Calculated properties

Formula & Symmetry & System & Theory & Result & measured \\
\hline
AgNiPd3Sn & R3m & - & DFT (PBEsol) & N(E) within ~0.4 eV of E$_F$ 0.836 states/eV per atom & - \\
IrSn2 & Fm-3m & Rh substituting for Ir, 1 in 8 & optB88-vdW & N(E) within ~0.4 eV of E$_F$ 0.449 states/eV per atom & - \\
triclinic Sc$_7$WSi$_{16}$ & P$\bar{1}$ & close pair & r2SCAN meta-GGA & N(E) within ~0.4 eV of E$_F$ 0.300 states/eV per atom; E$_{int}$ of the pair (< 0 for attraction) -0.068 eV & - \\
Co3Pd2 & P-6m2 & Fe substituting for Co (site 1 of 4), 16.7% Fe & DFT (PBEsol) & N(E) within ~0.4 eV of E$_F$ 1.110 states/eV per atom; spin polarization around the Fermi energy -55.61 %; total spin moment per cell 12.58 μB; largest local spin magnetic moment μ$_{spin}$ 2.735 μB & - \\
tetragonal Hf$_4$CuGa & P4/mcc & - & DFT (PBEsol) & N(E) within ~0.4 eV of E$_F$ 1.116 states/eV per atom; single-crystal elastic constant C11 167.3 GPa; single-crystal elastic constant C12 115.8 GPa; single-crystal elastic constant C13 113.0 GPa; single-crystal elastic constant C33 125.8 GPa; single-crystal elastic constant C44 43.44 GPa & - \\
orthorhombic Pd$_8$Zn$_2$As & Immm & - & HSE12 & N(E) within ~0.4 eV of E$_F$ 0.229 states/eV per atom & - \\
hexagonal Zr$_6$NiGa$_2$ & P$\bar{6}$2m & neutral Zr-site vacancy (14-fold site), 27-atom cell & TM & N(E) within ~0.4 eV of E$_F$ 1.089 states/eV per atom & - \\
triclinic Sr$_3$Pd$_4$Sn$_7$ & P$\bar{1}$ & Au on the Pd site (5-fold site), 1 in 8 & WC & N(E) within ~0.4 eV of E$_F$ 0.448 states/eV per atom & - \\
CsCl-type iron monoaluminide & - & - & r2SCAN-L & N(E) within ~0.4 eV of E$_F$ 1.109 states/eV per atom; spin polarization around the Fermi energy -71.20 %; largest local spin magnetic moment μ$_{spin}$ 0.752 μB & ordered moment 0 μB (for Fe) \\
orthorhombic Au$_4$InSn$_2$Sb & Pmm2 & - & DFT (PBEsol) & N(E) within ~0.4 eV of E$_F$ 0.416 states/eV per atom; maximum zone-centre phonon frequency ω$_{max}$ of the modelled cell 134.3 1/cm & - \\
PdZrMoSe6 & Cm & neutral Se vacancy (site 1 of 6), 27-atom cell & OFR2 & N(E) within ~0.4 eV of E$_F$ 0.311 states/eV per atom & - \\
trigonal Cu$_2$Al$_3$ & P$\bar{3}$m1 & Zn on the Cu site, 1 in 12 & r2SCAN meta-GGA & N(E) within ~0.4 eV of E$_F$ 0.246 states/eV per atom & - \\